Simulation summary

With DD-r²SCANH with spin-orbit coupling, we obtain for As3CsGe3 (Pnma, No. 62) an excess of the least direct gap over the band gap by DD-r2SCANH of 0.04 eV.
With r2SCAN meta-GGA, we obtain for the (20-1) face of P2Pd3Ra (C2/m, No. 12) a work function of 3.0 eV.
With r2SCAN meta-GGA, we obtain for the (001) surface of YSc2O4 (Cmcm) a work function of 3.6 eV.
Experimentally, the (100) surface of Sb2Se3 (Pnma) has an ionisation energy of 5.13 eV (orthorhombic, Pbnm setting, (100) face, XPS valence band edge and secondary electron cut-off). With r²SCAN+rVV10, we obtain for the (100) face of orthorhombic Sb2Se3 (Pnma, No. 62) an ionization potential of 5.3 eV.
Calculations on Al2CuMn (I4/mmm, No. 139) with r2SCAN meta-GGA yield a shear modulus of 47 GPa and a Young's modulus of 123 GPa.
With r²SCAN+DMFT at 600 K with a fixed double counting, we obtain for AlFeMn (P4/nmm, No. 129) a magnetic ions' share of the states at the poorer edge of the gap by DMFT, taken as 0 if there is no gap or a wide band sets it of 0.00 %.
With r2SCAN meta-GGA, we obtain for CdGa4P4S (R3m, No. 160) a volume of 21 Å³/atom.
Experimentally, GeMg2O4 (spinel, Fd-3m) has an optical gap of 5.1 eV (film, spectroscopic ellipsometry). Calculations on spinel GeMg2O4 with r²SCANh yield a calculated band gap of 5.2 eV.
When Al2O3 (R-3c) is measured, the band gap is 8.7 eV (α, single crystal). Calculations on sapphire (Al2O3) (start: r²SCAN) with G0W0 from r²SCAN yield a least direct gap by G0W0 from r2SCAN of 9.64 eV and an excess of the least direct gap over the band gap by G0W0 from r2SCAN of 0.00 eV.
With r²SCAN+U, we obtain for Sr2CuO3 (Immm) a density of 5.47 g/cm³ and an energy above competing phases of -30 meV/atom.
Calculations on B2O4V (C2/c, No. 15) with r²SCAN+U yield a volume of 8 Å³/atom.
When CaTe (Fm-3m) is measured, the formation enthalpy is -65 kcal/mol (NaCl type, 298 K). With r2SCAN meta-GGA, we obtain for rocksalt CaTe a formation energy of -1.9 eV/atom.